Crystal; Space group; Case; experiment; Functional; Remark; ω_max(Γ) [1/cm]
rhombohedral Cu4ZnGa3; R-3m, rhombohedral; -; -; PET-OMat-S (machine-learned potential); without LO-TO splitting; 182
triclinic ScPS2Se2; P1, triclinic; -; -; PET-OMat-S (machine-learned potential); without LO-TO splitting; 551
C2H3AuClN; P21/m; at 1 GPa; -; SevenNet-l3i5+D3(BJ) (machine-learned potential); without LO-TO splitting; 3020
orthorhombic YPtMn; Pmma, orthorhombic; -; -; PET-OMat-S (machine-learned potential); "not the ground state; doubtful: it relaxed to a cell whose proportions differ from the given one's by over 8%; without LO-TO splitting"; 249
trigonal Hf3Zr2RuN6; P3m1, trigonal; -; -; PET-OMAD-S (machine-learned potential); without LO-TO splitting; 637
rhombohedral Y4SeS2; R-3m, rhombohedral; -; -; MACE-MPA-0 (machine-learned potential); without LO-TO splitting; 267
FePt3Ni12; P4/mmm; -; -; EAM (force field); without LO-TO splitting; 304
triclinic NiPtIr12; P-1, triclinic; -; -; PET-OMat-S (machine-learned potential); without LO-TO splitting; 198
Ga3SbSe2Te4; Pm; -; -; MACE-MPA-0+D3(BJ) (machine-learned potential); "doubtful: it relaxed to a cell whose proportions differ from the given one's by over 8%; without LO-TO splitting"; 185
wurtzite CdO; P63mc, hexagonal; +2% uniaxial deformation along [11-20], cell otherwise fixed; unstrained CdO (rocksalt, Fm-3m): highest zone-centre phonon = 262 cm⁻¹ (infrared measurements); PET-OMat-S (machine-learned potential); without LO-TO splitting; 411
trigonal Mo2SSe3; P3m1, trigonal; ε_biax = -1.5% in the (0001) plane; -; r²SCAN+D3(BJ); without LO-TO splitting; 446
orthorhombic Ga2Te5; Cmc21, orthorhombic; -; -; PET-MAD-S 1.6+D3(BJ) (machine-learned potential); without LO-TO splitting; 250
orthorhombic FeNi3Ag; Cmcm, orthorhombic; -; -; PET-OMat-S (machine-learned potential); without LO-TO splitting; 254
TiNbSb; P4/nmm; -; -; PET-OMat-S (machine-learned potential); without LO-TO splitting; 256
cubic BaSrAgSb; F-43m, cubic; -; -; PET-MAD-S 1.6 (machine-learned potential); without LO-TO splitting; 102
GdLaO3; P63/mmc; -; -; MACE-MPA-0 (machine-learned potential); without LO-TO splitting; 510
trigonal AlB2P2Sb; P3m1, trigonal; -; -; PET-OMAD-S (machine-learned potential); without LO-TO splitting; 707
monoclinic MnCd2Bi3S6; C2/m, monoclinic; -; -; MACE-MPA-0 (machine-learned potential); "not the ground state; without LO-TO splitting"; 322
ZrMn6GaSi5; P-6m2; -; -; SevenNet-0 (machine-learned potential); without LO-TO splitting; 455
AlB2-type WB2; -; -; -; DFT-PBEsol; without LO-TO splitting; 859
Au5Zn3; P4/mmm; -; -; MACE-MPA-0 (machine-learned potential); without LO-TO splitting; 141
trigonal CsRbTeSe; P3m1, trigonal; -; -; PET-OMat-S (machine-learned potential); without LO-TO splitting; 211
Pd6CuAu; P2/m; -; -; PET-OMat-S (machine-learned potential); without LO-TO splitting; 221
C5H10CdN4O4S2; P212121; at 6 GPa; -; rVV10; without LO-TO splitting; 3437